DFT results

Formula & Symmetry & Case & Theory & Remark & Result & expt. \\
\hline
GdBrF$_{2}$ & R$\bar{3}$m, rhombohedral & - & r2SCAN + spin-orbit coupling & - & orbital moments (spins along c, Gd) 0.016 μB; orbital moments (spins along a, Gd) 0.015 μB & - \\
tetragonal K$_{2}$SnCl$_{6}$ & P4/mnc, tetragonal & electrons & HSE06 + spin-orbit coupling & - & Seebeck coefficient at 300 K (doping 1e+21 per cm³) -20 μV/K & - \\
K$_{2}$NiBr$_{5}$ & P4/mmm, tetragonal & - & r²SCAN & - & Curie Weiss temperature -135 K & - \\
CaPdTeO$_{6}$ & P$\bar{3}$1c, trigonal & holes & r2SCAN + spin-orbit coupling & The holes are so heavy that they may hop rather than move in bands, which the calculation assumes & highest power factor over relaxation time (300 K) 15 ×10¹⁰ W/(m K² s) & - \\
Ca5Bi3F & I4/mcm & Bi on F's site & HSE & further charges may be stable & transition level above valence band (0/-1) 0.26 eV; transition level below conduction band (0/-1) 0.17 eV & - \\
CeIr$_{3}$B$_{2}$ & P6/mmm, hexagonal & - & r²SCAN & - & quadrupole coupling size (B) 0.078 MHz; highest NQR line (B) 0.039 MHz & - \\
YIrAl$_{5}$ & P4/mmm, tetragonal & - & r²SCAN & - & field gradient Vzz (Ir) 6.23 ×10²¹ V/m²; field gradient's asymmetry (Ir) 0.00; quadrupole coupling size (Ir) 123 MHz; highest NQR line (Ir) 61.5 MHz & - \\
SrCuSb & P63/mmc & holes & r2SCAN + spin-orbit coupling & The undoped crystal's own electrons and holes change the coefficient by 10 μV/K or more up to 10¹⁹ per cm³ at 300 K, up to 10¹⁹ at 600 K and up to 10²⁰ at 900 K, and the second set's often at heavier doping and lower temperature too. Those values hang on the overlap, and on giving electrons and holes the same relaxation time. r2SCAN can close a real gap. HSE06 gives these bands a gap of 0.23 eV & Seebeck coefficient at 300 K (doping 1e+18 per cm³) 3 μV/K & - \\
BaSr$_{3}$Au$_{4}$ & Im$\bar{3}$m, cubic & - & r²SCAN & - & field gradient's asymmetry (Au) 0.00; quadrupole coupling size (Au) 120 MHz; highest NQR line (Au) 59.9 MHz & - \\
In2Ga2Sn & C2/m & - & r²SCAN & - & energy above hull 74 meV/atom & - \\
Sr$_{2}$ZnRhO$_{6}$ & P2$_{1}$/c, monoclinic & T/K = 300 & r²SCAN & - & lattice thermal conductivity (a) 2.5 W/(m K); lattice thermal conductivity (b) 2.3 W/(m K); lattice thermal conductivity (c) 2.4 W/(m K) & - \\
Ge$_{2}$TeSe & R$\bar{3}$m, rhombohedral & - & HSE06 + spin-orbit coupling & - & undoped conductivity over relaxation time (a, 300 K) 0.00037 ×10¹⁸ per Ω m s; undoped conductivity over relaxation time (a, 600 K) 0.11 ×10¹⁸ per Ω m s; undoped conductivity over relaxation time (a, 900 K) 1.1 ×10¹⁸ per Ω m s; undoped conductivity over relaxation time (c, 300 K) 0.00040 ×10¹⁸ per Ω m s; undoped conductivity over relaxation time (c, 600 K) 0.11 ×10¹⁸ per Ω m s; undoped conductivity over relaxation time (c, 900 K) 1.1 ×10¹⁸ per Ω m s & - \\
BaCaIrGa & R3m, rhombohedral & 193Ir Mössbauer spectrum & r2SCAN+rVV10 & - & quadrupole splitting (Ir) 2.90 mm/s; field gradient Vzz (Ir) 18.8 ×10²¹ V/m²; field gradient's asymmetry (Ir) 0.00 & - \\
RbCuI2Br6 & P-1 & - & r2SCAN+rVV10 shifted to the HSE06 gap & - & direct absorption at 589 nm 15 per μm & - \\
LiHF2 & R-3m & holes & HSE06 + spin-orbit coupling & - & Seebeck coefficient at 600 K (doping 1e+18 per cm³) 911 μV/K; Seebeck coefficient at 600 K (doping 1e+19 per cm³) 713 μV/K; Seebeck coefficient at 600 K (doping 1e+20 per cm³) 515 μV/K; Seebeck coefficient at 600 K (doping 1e+21 per cm³) 317 μV/K & - \\
Gd2Co7-type Y$_{2}$Ni$_{7}$ & - & - & r²SCAN & - & magnetic moment 0.19 μB per atom & saturation moment per atom 0.06244 μB (3-layer polytype, polycrystal, 5 K, magnetisation to 9 T) \\